DFT results

| crystal | symmetry | system | functional | remark | result | observed |
|---|---|---|---|---|---|---|
| Rh3SbTe2 | Cmcm | (010) surface | r2SCAN+rVV10 | - | surface energy per unit area 0.8 J/m^2 | - |
| orthorhombic GeS | Pnma | - | r2SCAN+D4 | - | magnetic moment 0.0 μ_B/atom | - |
| wurtzite AlSb | P63mc | - | QSGW with the vertex | - | quasiparticle band gap from QSGW including vertex corrections 1.88 eV; minimum direct band gap from QSGW with vertex corrections 1.88 eV | AlSb (F-43m): band gap = 1.63 eV (300 K, bulk), smallest direct gap = 2.22 eV (single crystal, 300 K, p-type, electroreflectance) |
| Sc2NiRu | Fm-3m | (331) surface | DFT (r2SCAN) | - | surface energy per unit area 2.0 J/m^2 | - |
| Ni2Sn5 | #139 | - | DFT (LDA) | - | formation energy -0.2 eV per atom | - |
| BaAgInSe3 | #63 | - | r2SCAN+rVV10 | - | atomic volume 26 Å³/atom | - |
| Mn4GaAlC2 | #187 | (20-21)-oriented surface | DFT (r2SCAN) | - | surface energy per unit area 1.6 J/m^2 | - |
| NiAs-type CoSb | - | - | DFT (r2SCAN) | - | formation energy 0.0 eV per atom | formation enthalpy = -41.8 kJ/mol (hexagonal, 298 K) |
| SnTeO4F2 | #113 | (0 0 1)-oriented surface | band alignment in G0W0 (on r2SCAN's bands) | - | ionization energy (G0W0) 10.99 eV; G0W0 electron affinity of the most stable surface 6.73 eV | - |
| EuHfS3 | #62 | - | DFT (r2SCAN) | - | G 43 GPa; Young's modulus 109 GPa | - |
| ReIr | #187 | (0001)-oriented surface | DFT (r2SCAN) | - | surface energy per unit area 3.0 J/m^2 | - |
| Cu(NO3)2 | #61 | - | r2SCAN+U+rVV10 | the magnetic order is undecided | largest local moment 0.72 Bohr magnetons; saturation magnetization 0.00 T; E(lowest non-FM order) − E(FM) -1 meV per magnetic atom | - |
| NaCl-type SrO | - | fluorine substituting for oxygen | a hydrogen-like model (on r2SCAN's band mass) | a hydrogen-like estimate | HSE06 fluorine donor ionization energy 0.02 eV; min(ET − EV, EC − ET) for the deepest defect level in HSE06 0.02 eV | - |
| RbPaO3 | #221 | - | r2SCAN+rVV10 | - | atomic volume 17 Å³/atom | - |
| KY2ThSb2Te2 | #194 | - | r2SCAN+rVV10 | - | formation energy -1.4 eV per atom | - |
| BaPd4Si4 | I4/m | - | DFT (r2SCAN) | - | atomic volume 19 Å³/atom | - |
| ScBr2 | #164 | - | r2SCAN+D4 | - | G 12 GPa; Young's modulus 30 GPa | - |
| CaGa | #62 | - | DFT (r2SCAN) | - | formation energy -0.5 eV per atom | - |
| BSe | #36 | - | r2SCAN+rVV10 | - | formation energy -0.2 eV per atom | - |
| CsSr5N10 | #129 | - | hybrid DFT (HSE06) | - | calculated E_gap 0.0 eV | - |
| NiHf8C4S8 | #156 | - | DFT-PBEsol | - | D_calc 8.38 g/cm3; energy relative to competing phases 122 meV/atom; DOS at EF 0.35 per eV per atom | - |
| Hg2CdTeSe2 | #36 | - | r2SCAN+rVV10 | - | formation energy -0.3 eV per atom | - |
| minium (Pb3O4) | - | - | r2SCAN+rVV10 | - | atomic volume 18 Å³/atom | volume = 18.20 Å³/atom (293 K, diffraction) |
| Y3Zr2Sn3 | #193 | (0001)-oriented surface | PET-MAD, on structures that it relaxed and DFT didn't | on (0001), C next to Zr, H to Y and Zr | E_ads(dissociated CH4, adjacent fragments, MLIP//MLIP) -0.77 eV | - |
| LiMgSn2Ta3WO16 | #35 | - | DFT (r2SCAN) | - | bulk modulus B 157 GPa | - |
| KSrCaNF2 | P3m1 | - | an optimally tuned hybrid with spin-orbit coupling | - | calculated E_gap 3.3 eV | - |
| Tb3Cu3AlSi2 | #36 | (3 1 2)-oriented surface | DFT (r2SCAN) | - | surface energy per unit area 1.4 J/m^2 | - |
| Pd5IrTe4 | #5 | (1 0 0)-oriented surface | RPBE | - | RPBE ΔE_ads(*H) 0.00 eV | - |
| SrSiO3 | P-1 | N on O's site | the study of a defect (r2SCAN, against HSE06's band edges) | - | defect formation energy at mid-gap under the most favorable growth conditions 1.45 eV | - |
| HfRuTe | #216 | (1 0 0)-oriented surface | DFT (r2SCAN) | - | surface energy per unit area 1.7 J/m^2 | - |
| Ni9Al6Si10 | #44 | neutral nickel vacancy, μ_Ni at the Ni-rich limit | DFT (r2SCAN) | - | energy of formation 0.2 eV | - |
| SbTe5 | #5 | - | r2SCAN+D4 | - | D_calc 5.99 g/cm3; energy relative to competing phases 31 meV/atom | - |